## calcium diiodide (space group No. 164)
PET-MAD-S 1.6+D3(BJ) (machine-learned potential) results
volume: 40.1 Å³/atom

## Li<sub>2</sub>GaPTe, (110)-oriented film, roughly 10 angstroms thick, using the ordered phase's crystallographic axes, outermost lithium atoms replaced by copper
GGA-PBE results
work function: 4.94 eV

## YInN<sub>2</sub> (space group No. 156)
GGA-PBE results
remark: doubtful: it includes the strain energy of another functional's geometry
formation energy: -0.69 eV/atom

## SrPdPt (space group No. 74)
PET-OMat-S (machine-learned potential) results
transverse speed of sound in a polycrystal: 1.928 km/s
elastic Debye temperature: 234.5 K

## rutile-type silicon dioxide
r²SCAN results
lattice constant a: 4.185 Å
lattice constant c: 2.669 Å
density: 4.269 g/cm³
mean distance to the nearest neighbour: 1.760 Å
shortest distance between two atoms: 1.760 Å
experiment: a = 4.178, c = 2.666 Å (powder X-ray diffraction), density = 4.3 g/cm³ (stishovite, approximate)

## HfSeTe (space group P3m1), sheet, 3 layers
GGA-PBEsol results
remark: doubtful
work function: 4.88 eV

## fcc copper
LDA results
volume: 11.0 Å³/atom
experiment: volume = 11.81 Å³/atom (diffraction)

## ordered W<sub>0.75</sub>Mo<sub>0.25</sub>S<sub>2</sub> (space group No. 187), neutral sulfur vacancy (site 3 of 4), 48-atom simulation cell
HSE06@PBE results
theoretical widest gap near the Fermi level: 0.917 eV
theoretical gap between filled and empty levels: 0.917 eV
experiment: W0.75Mo0.25S2 (alloy, P63/mmc): band gap = 2.27 eV (1 layer, 300 K, scanning tunnelling spectroscopy)